According to MACE-MPA-0 (machine-learned potential), tetragonal Hf2Rh (space group I4/mcm) has a bulk modulus B of 133 GPa. At the PBEsol level, hexagonal Ti6PdSb2 (space group P-62m) shows a bulk modulus B of 134 GPa. According to MACE-MPA-0 (machine-learned potential), tetragonal TaAg2Al3 (space group P4mm) (remark: doubtful: the cell is unstable against strain in DFT) has a bulk modulus B of 110 GPa. At the PBEsol level, orthorhombic MgZrZn2 (space group Amm2) shows a bulk modulus B of 84 GPa. According to PBEsol, orthorhombic SrMg3O4 (space group Cmmm) has a bulk modulus B of 133 GPa. According to PBEsol, monoclinic Li2AcAlTe2SeS (space group Cm) has a bulk modulus B of 41 GPa. At the LDA level, tetragonal V3Zn (space group P4/mmm) shows a bulk modulus B of 186 GPa. At the PBEsol level, hexagonal Pd5In (space group P-6m2) shows a bulk modulus B of 168 GPa. At the r2SCAN level, hexagonal WPt5 (space group P-62m) shows a bulk modulus B of 294 GPa. At the r2SCAN level, hexagonal YNiGa (space group P63/mmc) shows a bulk modulus B of 94 GPa. At the PBEsol level, monoclinic ordered CuIn0.5Ga0.5Se0.5S1.5 (space group Cm) shows a bulk modulus B of 78 GPa. According to HSE06, tetragonal Pd2Cu2InSn (space group I4mm) has a bulk modulus B of 113 GPa. At the PBEsol level, orthorhombic W2IrPt (space group Pmmm) shows a bulk modulus B of 342 GPa. At the MACE-MPA-0 (machine-learned potential) level, orthorhombic Zr2Al3Ge (space group Pmm2) shows a bulk modulus B of 116 GPa. According to PET-OMat-S (machine-learned potential), Mn5Pb (space group Cmmm) has a bulk modulus B of 106 GPa. According to PBEsol, rhombohedral cadmium metastannate (CdSnO3) (space group R3c) has a bulk modulus B of 164 GPa. In the lab, CdSnO3 (phase not stated) shows a bulk modulus of 185 GPa. According to PET-OMat-S (machine-learned potential), monoclinic ordered Ba0.25Sr0.75GaIn (space group Pm) has a bulk modulus B of 34 GPa. At the SevenNet-l3i5 (machine-learned potential) level, hexagonal MgNiP (space group P63/mmc) shows a bulk modulus B of 94 GPa. According to PET-MAD-S 1.6 (machine-learned potential), trigonal magnesium germanium nitride (MgGeN2) (space group P3m1) has a bulk modulus B of 137 GPa. At the LDA level, cubic Hf2MoPd (space group Fm-3m) shows a bulk modulus B of 190 GPa. At the PET-OMAD-S+D3(BJ) (machine-learned potential) level, Na4HCl2Br (space group P2/m) shows a bulk modulus B of 27 GPa. According to PBEsol, rhombohedral BaMg2Sb2O8 (space group R-3) has a bulk modulus B of 50 GPa. At the PBEsol level, tetragonal W2SO5 (space group P4mm) shows a bulk modulus B of 49 GPa. According to PBEsol, monoclinic Ba2Cu2HfSe5 (space group C2/m) has a bulk modulus B of 52 GPa. According to PBEsol, rhombohedral Hf2PdAl3 (space group R-3m) has a bulk modulus B of 142 GPa. According to EAM (force field), ZrTiAu (space group I4mm) (remark: doubtful: it relaxed to a cell whose proportions differ from the given one's by over 8%) has a bulk modulus B of 115 GPa. At the r2SCAN level, triclinic AgAuAlAsS4 (space group P1) shows a bulk modulus B of 36 GPa. At the PET-OMat-S (machine-learned potential) level, orthorhombic Ni9Fe2Sn (space group Immm) shows a bulk modulus B of 175 GPa. At the PBEsol level, tetragonal Ti2NiB2 (space group P4/mbm) shows a bulk modulus B of 231 GPa. At the PBEsol level, cubic magnesium iron hydride (Mg2FeH6) (space group Fm-3m) shows a bulk modulus B of 85 GPa. Experiment gives it a bulk modulus of 75.4 GPa (powder, high-pressure synchrotron X-ray diffraction). At the PBEsol level, trigonal NaFeO6I (space group P312) shows a bulk modulus B of 61 GPa. According to PET-OMat-S+D3(BJ) (machine-learned potential), InGa5Sb6 (space group P3m1) has a bulk modulus B of 48 GPa.